Simulation summary

Formula; Symmetry; System; measured; Theory; Remark; Result
MgIn₂P₂; P6₃/mmc; -; -; PET-OMAD-S (machine-learned potential); -; volume per atom 22.5 Å3/atom
PdCo2Pt5Ni2; P2/m; -; -; LDA+SOC; -; "average DOS within approximately ±0.2 eV of the Fermi level 1.347 states/eV per atom; maximum local spin moment 1.788 μB; largest magnitude of the atomic orbital moment μL 0.088 μB"
Mo₅Cr; C2/m; -; -; DFT (PBEsol); -; calculated band gap 0.00 eV
Rb₄CuAgP₂; C2/m; C2/m ordering, 33% unlike pairs; -; vdW-DF2; doubtful: it includes the strain energy of another functional's geometry; energy measured from that of the C2/m ordering with an unlike-pair fraction of 100% 1.348 meV atom⁻¹
ZrTl₆; Fm3̄m; at the lattice parameters of ZrIn₆; -; DFT-LDA; doubtful; average DOS within approximately ±0.2 eV of the Fermi level 0.424 states/eV per atom
TiWAl₆; C2/m; under uniaxial strain of -1% in the [100] direction; -; EAM (force field); doubtful: it relaxed to a cell whose proportions differ from the given one's by over 8%; "elastic strain energy 0.322 meV atom⁻¹; σ (uniaxial, tension positive) -0.638 GPa"
kawazulite (Bi₂Te₂Se); -; under uniaxial strain of +1.5% in the [112̄0] direction; unstrained Bi2Te2Se (kawazulite, rhombohedral tetradymite-type, R-3m): band gap = 0.3 eV (single crystal, 295 K, infrared reflectance with Kramers-Kronig analysis); PBE0; -; calculated band gap 1.08 eV
FeRu2; I4/mmm; -; -; PET-OMat-S (machine-learned potential); -; E_f 0.16 eV/atom
FePd₃B₄; Pmm2; parallel spins; -; r2SCAN meta-GGA; -; net magnetization 0.25 Bohr magnetons per atom
TaNbO5; P4/nmm; -; -; MACE-MPA-0 (machine-learned potential); -; volume per atom 14.7 Å3/atom
NbIrSi; F4̄3m; -; -; HSE06 hybrid DFT; -; "calculated direct band gap 1.741 eV; isotropic shear modulus μ (Hill approximation) 99.06 GPa; isotropic Young's modulus in the Voigt–Reuss–Hill (VRH) scheme 259.4 GPa; elastic stiffness constant C11 328.5 GPa; elastic stiffness constant C12 176.0 GPa; elastic stiffness constant C44 118.0 GPa"
ordered Zr₀.₅Ti₂.₅S₄; Cmmm; uniaxial [001] strain of +3%, laterally clamped; -; DFT (PBEsol); -; "average DOS within approximately ±0.4 eV of the Fermi level 0.712 states/eV per atom; σ (uniaxial, tension positive) 6.024 GPa"
CaCoNiSi₂; I4̄m2; -; -; PET-OMat-S (machine-learned potential); -; E_f -0.62 eV/atom
Ag₂CdSiS₃Te; Pm; -; -; PET-OMat-S (machine-learned potential); -; volume per atom 25.1 Å3/atom
In₅AlAs₆; P3m1; -; -; r2SCAN meta-GGA; -; volume per atom 27.5 Å3/atom
ErCoC; P4₂/mmc; uniaxial [100] strain of +1.6%, laterally clamped; -; DFT (PBEsol); -; "average nearest-neighbor distance ⟨dNN⟩ 2.019 Å; minimum distance from C to its nearest neighbors 1.790 Å; longest C–neighbour distance in the first coordination sphere 1.818 Å"